Computed values

formula	space group	case	observed	method	remark	result
hexagonal W-Pb compound WPb₂ (0001)	P6₂22, hexagonal	film thickness 7.6 Å	-	DFT-PBE	-	WF 4.20 eV
β′-TiNi₂Al (110)	-	film thickness 4.2 Å	-	DFT (LDA)	doubtful: it includes the strain energy of another functional's geometry	surface formation energy 2.15 J/m^2
zinc-blende gallium(III) nitride (110)	-	film thickness 7.9 Å	-	PET-OMAD-S+D3(BJ) (machine-learned potential)	-	surface formation energy 2.31 J/m^2
cubic copper tantalum selenide	P4̄3m, cubic	-	-	DFT-PBE	-	formation energy from the elements -0.52 eV per atom
orthorhombic ordered Sn₀.₅Si₀.₅O₂	Cmmm, orthorhombic	-	-	DFT (r2SCAN)	-	theoretical largest energy gap near the Fermi level 2.904 eV; theoretical energy separation between the highest filled and lowest empty states 2.904 eV
orthorhombic lead monoxide	-	atomically thin sheet, 4-layer slab	-	r²SCAN+rVV10	-	energy of cleavage 0.38 J/m^2
cubic cesium hexabromoselenate(IV)	Fm3̄m, cubic	(111) slab, film thickness 12.3 Å	-	DFT (r2SCAN)	-	surface formation energy 0.09 J/m^2
GeBi2Te4	R3m	-	-	RPBE	-	electron effective mass m* 0.12 m0
cubic ordered AlSb₀.₂₅P₀.₇₅	P4̄3m, cubic	Sn_Sb defect, site fraction 1/4	-	DFT-PBE	doubtful: it includes the strain energy of another functional's geometry	substitutional energy 1.77 eV
4H-gallium(II) selenide	-	atomically thin sheet, 3-layer slab	-	SevenNet-0+D3(BJ) (machine-learned potential)	-	energy of cleavage 0.32 J/m^2
monoclinic palladium nickel tin germanide Pd₄Ni₂SnGe₂	Pm, monoclinic	-	-	DFT (r2SCAN)	-	volume per atom 14.7 A^3/atom
monoclinic Zn₂Ge₂As₃P	C2, monoclinic	-	-	DFT (r2SCAN)	-	theoretical density 5.053 g/cm^3; average nearest-neighbor distance 2.386 Å; a 12.40 Å; cell length b 5.626 Å; lattice parameter c 5.605 Å; angle β between the conventional lattice vectors a and c 116.6 degrees
trigonal zirconium(IV) telluride	P3̄m1, trigonal	atomically thin sheet, 3-layer slab	-	optB88-vdW	-	average DOS within approximately ±0.2 eV of the Fermi level 0.319 states/eV per atom
PtPdGe2	Pmn21	(100) surface, 5.5 Å film	-	MACE-MPA-0 (machine-learned potential)	-	surface formation energy 1.07 J/m^2
CsMn2P2	I4/mmm	(101) surface, 10.9 Å film	-	revPBE	-	WF 3.43 eV
gamma-molybdenum monocarbide	-	-	-	DFT-PBE	-	average DOS within approximately ±0.4 eV of the Fermi level 0.227 states/eV per atom
trigonal ordered Sn₀.₂Si₀.₈C	P3m1, trigonal	Liᵢ× defect, 30-atom supercell, elemental reference states	-	DFT-PBEsol	doubtful: it includes the strain energy of another functional's geometry	E_f 1.57 eV
rhombohedral Re₁₈SeN₅	R3, rhombohedral	widely separated impurity pair	-	DFT-PBEsol	-	closest separation of the Se atom pair 5.684 Å
orthorhombic titanium orthosilicate	Pmn2₁, orthorhombic	-	-	PBE+U	-	theoretical bandgap 1.90 eV
monoclinic V-Pt-Ni compound VPtNi (001)	C2/c, monoclinic	film thickness 6.4 Å	-	DFT-PBEsol	-	surface formation energy 2.32 J/m^2
caesium chloride	-	(001)-oriented film, thickness ~14 Å, Rb replacing the outermost Cs atoms	-	DFT-PBEsol	-	E_vac − E_VBM 6.04 eV
hexagonal Li-Hg compound LiHg₃	P6₃/mmc, hexagonal	Zn_Li defect, site fraction 1/6	-	PET-OMat-S (machine-learned potential)	-	substitutional energy 1.14 eV
orthorhombic rubidium copper bromide RbCuBr₃ (010)	Pbcn, orthorhombic	film thickness 18.3 Å	-	DFT-PBEsol	not the ground state	average nearest-neighbor distance 2.647 Å; vertical distance between the film's topmost and bottommost nuclei 15.93 Å; shortest interatomic contact 2.443 Å
tetragonal Cu-Al compound Cu₃Al	P4/mmm, tetragonal	Vac_Al× defect, 32-atom cell, Al-rich growth conditions	-	PET-OMat-S (machine-learned potential)	-	E_f 1.69 eV
MgZn3O4	Pm	-	-	DFT (r2SCAN)	-	electron effective mass m* 0.25 m0
Sc-Al compound Sc₃Al	-	(111)-oriented film, thickness ~10 Å, Zr replacing the outermost Sc atoms	-	DFT-PBE	-	theoretical bandgap 0.00 eV
rhombohedral NbSiC₂ (112̄0)	R3m, rhombohedral	film thickness 6.4 Å	-	DFT-PBEsol	-	surface formation energy 1.93 J/m^2
beta-TaNO	-	-	smallest direct gap = 2.67 eV (powder, optical)	AM05	-	theoretical E_g (direct) 2.052 eV
monoclinic Bi₂Sb₂Te₅Se	Pm, monoclinic	-	-	PBE+D3(BJ)	-	formation energy from the elements -0.20 eV per atom
rhombohedral Si₇C₃Ge₄	R3m, rhombohedral	-	-	PBE+D3	doubtful: it includes the strain energy of another functional's geometry	formation energy from the elements 0.40 eV per atom
theta-Al₂Cu (101)	-	film thickness 5.6 Å	-	DFT-PBEsol	-	surface formation energy 1.30 J/m^2
copper	-	-	plasma energy = 8.76 eV (Drude fit to optical data)	PBE+D3(BJ)	-	average DOS within approximately ±0.4 eV of the Fermi level 0.324 states/eV per atom; Drude ħω_p (rms average over x, y and z) 9.138 eV; direction-averaged ρλ 6.539 10⁻¹⁶ Ω m²